Simulation summary

crystal	space group	system	expt.	functional	computed Eg (direct) [eV]
InGaSe2	-	free-standing 2D crystal	-	PBEsol	1.648
In6Se5S	-	free-standing 2D crystal	-	HSE06@PBE	2.226
trigonal SnTiS4	P3m1, #156	on the lattice of SnGeS4	-	GW (G0W0 from PBE)	1.614
rhombohedral GeSb2S4	R3m, #160	-	-	PBE	0.228
GaP	-	-	smallest direct gap = 2.78 eV (298 K, at zone centre)	GW (G0W0 from PBE)	2.427
triclinic K2Li8NbVO10	P1, #1	-	-	HSE06	3.822
demicheleite-(Br) (BiSBr)	-	+3.6% uniaxial strain along [010]	BiSBr (Pnma): smallest direct gap = 2.03 eV (film, photothermal deflection spectroscopy)	LDA	1.729
cubic BaTiO3	Pm-3m, #221	-	band gap = 3.41 eV (thermal gap from high-temperature equilibrium conductivity (above 600 C), conductivity minimum vs PO2)	PBE0	3.942
orthorhombic InAlPSb	Pmm2, #25	+4.5% shear strain between [010] and [100]	-	GW (G0W0 from PBE)	0.564
monoclinic Cd2SeTe	Cm, #8	-2% biaxial strain in the (001) plane	-	HSE06@PBE	1.065
Ga2Al2Sb3As	Cm	-	-	HSE06@PBE	0.788
monoclinic Ge4SSeTe2	Pm, #6	+3.38% shear strain between [100] and [010]	-	B3LYP	1.446
hexagonal AlBN2	P-6m2, #187	-	-	HSE06@PBE	3.865
rhombohedral InGaS2	R3m, #160	-	-	PBE+D3(BJ)	0.955
rhombohedral TiSiC2	R3m, #160	+1.6% uniaxial strain along [11-20], other dimensions held	-	PBE	1.404
Pb2ZrTiO6	P4mm	-1% biaxial strain in the (100) plane	-	rev-vdW-DF2	2.679